First-principles data

BiSeI (Pnma), (010) surface, 4.2 Å film
functional: r²SCAN
electron affinity: 4.0 eV
experiment: BiSeI (Pnma): electron affinity = 4.1 eV (film, UPS ionisation energy minus the measured optical gap)

tetragonal Cu₂InAlTe₄ (#82), (100) surface plane, 15.2 Å thick layer
functional: PBEsol+D3(BJ)
electron affinity: 3.7 eV